- Cu₂O (P6₄22): r2SCAN volume 12.1 Å³ per atom [expt.: Cu2O (Pn-3m): volume = 12.96 Å³/atom (diffraction)]
- Mg₂SiO₄ (Fd3̄m), temperature: 300: r2SCAN lattice thermal conductivity in its best direction at 300 K by the Boltzmann equation in r2SCAN 33.18 W/(m K), mean lattice thermal conductivity with one isotope of each element at 300 K by the Boltzmann equation in r2SCAN 34.44 W/(m K), share of the heat-carrying phonons' scattering that is by four-phonon collisions at 300 K by the Boltzmann equation in r2SCAN 3.0 %, free path beyond which half of the heat is carried at 300 K by the Boltzmann equation in r2SCAN 61.4 nm, lattice thermal conductivity along a at 300 K by the Boltzmann equation in r2SCAN 33.18 W/(m K), lattice thermal conductivity along b at 300 K by the Boltzmann equation in r2SCAN 33.18 W/(m K) [expt.: Mg2SiO4 (forsterite, Pnma): thermal conductivity = 3.3 W/(m K) (ceramic)]
- ZnSb₂ (I4₁22): r²SCAN+rVV10 volume 27.3 Å³ per atom
- TlSbO₂ (Pbcm): r2SCAN energy of formation -1.20 eV per atom
- Ti₂Bi₂O₇ (P3₁), gap: own, wavelength: 589, thickness: 500: r2SCAN calculated height of the onset of absorption above the band gap 0.00 eV, refractive index at 589 nm 2.56, birefringence at 589 nm 0.002
- Ni₄Co₃Fe (P4/mmm): r2SCAN bulk modulus 216 GPa
- Mg₂SeS (I4̄2d), (1 1 0) face: r2SCAN ionization potential 6.49 eV
- monoclinic ZrO₂: r²SCAN+rVV10 bulk modulus 170 GPa [expt.: bulk modulus = 210 GPa (ZrO2 type, 7-coordinated)]